DFT results

Cs₂KI₃, slab cut parallel to the (112̄0) plane, thickness ≈ 10 Å, indexed as {110} in the underlying cubic cell
functional: HSEsol
electron affinity (EA): 1.44 eV

Si₅C₇ (#25), neutral Si vacancy (V_{Si}) (site 2 of 5), calculated in a cell of 48 atoms
functional: r2SCAN
remark: doubtful: the result may have an error that comes from the set-up or the analysis
mean outward NN displacement Δr around the defect: 0.320 Å

TiS (P63/mmc)
functional: HSE06
D(E) averaged from about 0.4 eV below to about 0.4 eV above EF: 0.374 states/eV per atom

BaCuPS₄ (#82), (100) surface, film thickness 6.8 Å
functional: PBEsol
electron affinity (EA): 2.97 eV

HfTa₂SnSe₈ (#10), 2D form, thickness 1 layer
functional: PET-MAD-S 1.6 (machine-learned potential)
remark: doubtful: it includes the strain energy of another functional's geometry
E_form: -0.91 eV/atom

TaWMoP3 (R3), neutral W interstitial, 24-atom cell
functional: r2SCAN
D(E) averaged from about 0.4 eV below to about 0.4 eV above EF: 0.407 states/eV per atom

rock-salt SrS (#225)
functional: HSE06
volume per atom: 27.5 Å³ per atom
lab value: volume 27.14 Å³/atom (diffraction)

Na₃VBr₆ (#5), (100) surface, film thickness 6.7 Å
functional: r2SCAN
largest single-site spin moment (m_max): 1.884 μB

Nb₂Tl₅S₄Br₉ (#71)
functional: DD-RSH-CAM+SOC
calculated widest band gap in the vicinity of the Fermi level: 3.360 eV
calculated HOMO-LUMO gap: 3.360 eV

Sr₂CuO₂Cl₂ (#139)
functional: HSEsol
D(E) averaged from about 0.4 eV below to about 0.4 eV above EF: 0.093 states/eV per atom

ScRhCoIn (F-43m), neutral Sc-on-Rh antisite, 32-atom cell, from the pure elements
functional: HSE06
remark: doubtful: it includes the strain energy of another functional's geometry
defect formation enthalpy ΔHf: -1.14 eV

B20 NiSi, Hf on the Ni site (Hf_{Ni}), 1/16 substitution
functional: LDA
D(E) averaged from about 0.4 eV below to about 0.4 eV above EF: 0.343 states/eV per atom

Pt₂PdAu₉ (#123), Cu on the Au site (Cu_{Au}) (site 2 of 4), 1/18 substitution
functional: r²SCAN+D3(BJ)+SOC
remark: doubtful: it includes the strain energy of another functional's geometry
substitution energy E_sub: -0.15 eV

V₃B₂ (#127), Cu on the vanadium site (Cu_{V}) (6-fold site), 16.7% Cu doping
functional: r2SCAN
lattice parameter a: 5.675 Å
length of lattice vector c: 3.041 Å
average distance from the impurity site to the 6 nearest atoms: 2.275 Å
volume change per atom: 0.200 %

InGa₃PAs₃ (#160), Pb on the In site (Pb_{In}), 1/4 substitution
functional: r2SCAN
remark: doubtful
substitution energy E_sub: 1.65 eV

TaNb₂ (#65), neutral H interstitial (Hᵢ), calculated in a cell of 24 atoms
functional: optB88-vdW
D(E) averaged from about 0.4 eV below to about 0.4 eV above EF: 1.272 states/eV per atom